{"formula": "InCu7O4", "sg": "C2/m", "xc": "MACE-MPA-0 (machine-learned potential)", "bulk modulus [GPa]": 66}
{"formula": "Cs4CrPtF12", "sg": "R-3m", "xc": "PET-OMat-S (machine-learned potential)", "bulk modulus [GPa]": 14}
{"formula": "bcc iron", "sg": "Im-3m", "xc": "PBE", "bulk modulus [GPa]": 193, "experimental value": "bulk modulus = 168 GPa (α, 300 K)"}
{"formula": "PbSrTi2O6", "sg": "Pmm2", "xc": "PBE", "bulk modulus [GPa]": 59}
{"formula": "ruthenium", "sg": "Fm-3m", "xc": "PBE", "bulk modulus [GPa]": 307, "experimental value": "Ru (P63/mmc): bulk modulus = 320.8 GPa (300 K)"}
{"formula": "Mg7La", "sg": "P4/mmm", "xc": "r2SCAN", "bulk modulus [GPa]": 38}
{"formula": "C15 CaAl2", "sg": "Fd-3m", "xc": "PBEsol", "bulk modulus [GPa]": 59, "experimental value": "bulk modulus = 47 GPa"}
{"formula": "VNi3Si4", "sg": "Pm", "xc": "MACE-MPA-0 (machine-learned potential)", "bulk modulus [GPa]": 143}
{"formula": "PbSiC2", "sg": "P3m1", "xc": "LDA", "bulk modulus [GPa]": 161}
{"formula": "HfNbIr2O8", "sg": "C2/m", "xc": "SevenNet-0 (machine-learned potential)", "bulk modulus [GPa]": 206}
{"formula": "fluorite-type cobalt disilicide", "sg": "Fm-3m", "xc": "GFN1-xTB (tight binding)", "bulk modulus [GPa]": 174, "experimental value": "CoSi2 (Fm-3m): bulk modulus = 158 GPa (298 K, 660 Å film on Si(100), from fitted C11 and C12, Brillouin scattering)"}
{"formula": "Al3V3N8", "sg": "R-3m", "xc": "PET-MAD-S 1.6+D3(BJ) (machine-learned potential)", "bulk modulus [GPa]": 227}
{"formula": "Li4CaN2", "sg": "I41/amd", "xc": "MACE-MPA-0 (machine-learned potential)", "bulk modulus [GPa]": 61}
{"formula": "TeSiO4", "sg": "Cmmm", "xc": "PBEsol", "bulk modulus [GPa]": 206}
{"formula": "wurtzite beryllium sulfide", "xc": "LDA", "bulk modulus [GPa]": 105, "experimental value": "BeS (F-43m): bulk modulus = 105 GPa"}
{"formula": "titanium nitride", "case": "at the lattice parameters of HfN", "xc": "PBE", "bulk modulus [GPa]": 106, "experimental value": "unstrained TiN (cubic, Fm-3m): bulk modulus = 325 GPa"}
{"formula": "LiYS2", "sg": "R-3m", "xc": "PET-MAD-S 1.6 (machine-learned potential)", "bulk modulus [GPa]": 50}
{"formula": "RuGa2", "sg": "Fddd", "case": "on the lattice of RuAl2", "xc": "MACE-MPA-0 (machine-learned potential)", "bulk modulus [GPa]": 220}
{"formula": "MgZrN2", "sg": "R-3m", "xc": "PBEsol", "bulk modulus [GPa]": 188}
{"formula": "rock-salt zirconium nitride", "sg": "Fm-3m", "xc": "r2SCAN+rVV10", "bulk modulus [GPa]": 269, "experimental value": "bulk modulus = 216 GPa (single crystal, from measured single-crystal elastic constants)"}
{"formula": "TaN", "sg": "P63mc", "xc": "r2SCAN", "bulk modulus [GPa]": 263, "experimental value": "TaN (phase not stated): bulk modulus = 288 GPa"}
{"formula": "In2AlNSb2", "sg": "I-4m2", "xc": "PET-MAD-S 1.6 (machine-learned potential)", "bulk modulus [GPa]": 65}
{"formula": "Hf3S5Se", "sg": "P3m1", "xc": "PBE+D3(BJ)", "bulk modulus [GPa]": 39}
{"formula": "In4TeSeS2", "sg": "P3m1", "xc": "PBE+D3(BJ)", "bulk modulus [GPa]": 27}
{"formula": "Si2CGe", "sg": "P-4m2", "xc": "MACE-MPA-0 (machine-learned potential)", "remark": "doubtful: it relaxed to a cell whose proportions differ from the given one's by over 8%", "bulk modulus [GPa]": 111}
{"formula": "Pt3NiSi4", "sg": "P21/m", "xc": "PET-OMat-S (machine-learned potential)", "bulk modulus [GPa]": 171}
{"formula": "Zn2SSe", "sg": "R3m", "xc": "PBE+D3", "bulk modulus [GPa]": 68}
{"formula": "MnNiF4", "sg": "Cmmm", "xc": "MACE-MPA-0 (machine-learned potential)", "bulk modulus [GPa]": 103}
{"formula": "KBiSn2O6", "sg": "Fm-3m", "xc": "MACE-MPA-0 (machine-learned potential)", "bulk modulus [GPa]": 163}
{"formula": "cadmium selenide", "sg": "P63/mmc", "case": "at the lattice parameters of CdS", "xc": "PBEsol", "bulk modulus [GPa]": 122, "experimental value": "unstrained CdSe (P63mc): bulk modulus = 55 GPa"}
{"formula": "Ru6PtNi", "sg": "P-6m2", "xc": "MACE-MPA-0 (machine-learned potential)", "bulk modulus [GPa]": 320}
{"formula": "MgSnO2", "sg": "I4mm", "xc": "PBE+D3(BJ)", "bulk modulus [GPa]": 68}